DFT-HSE06 run on La2Sn2O7 pyrochlore finished: formation energy per atom = -2.64 eV/atom; vs measured: formation enthalpy = -3091 kJ/mol (drop solution calorimetry with the oxides' enthalpies)
DFT-r2SCAN run on Sc3Ni2 (P4/mbm, #127) finished: formation energy per atom = -0.34 eV/atom
DFT-HSE06 run on Ag16Ge7RuO24 (P1) finished: formation energy per atom = -0.80 eV/atom
DFT-r2SCAN run on Gd2Ni2Zn (P4/mbm, #127) finished: formation energy per atom = -0.33 eV/atom
r2SCAN+U run on double perovskite Sr2CrTaO6 finished: formation energy per atom = -3.21 eV/atom
r2SCAN+rVV10 run on Sc2BiTe (P-6m2, #187) finished: formation energy per atom = -1.13 eV/atom
DFT-r2SCAN run on Ca12(SO)(O2)5F12 (P1) finished: formation energy per atom = -3.15 eV/atom
DFT-HSE06 run on argyrodite Cu8SiS6 finished: formation energy per atom = -0.41 eV/atom
r2SCAN+rVV10 run on Ba4Hf3O10 (I4/mmm, #139) finished: formation energy per atom = -3.63 eV/atom
r2SCAN+U run on Ba3Fe2O6 (I4/mmm, #139) finished: formation energy per atom = -2.46 eV/atom
DFT-HSE06 run on Y2Mo4O15 (P21/c, #14) finished: formation energy per atom = -2.45 eV/atom
DFT-r2SCAN run on La5RuTe4 (I4/m) finished: formation energy per atom = -1.53 eV/atom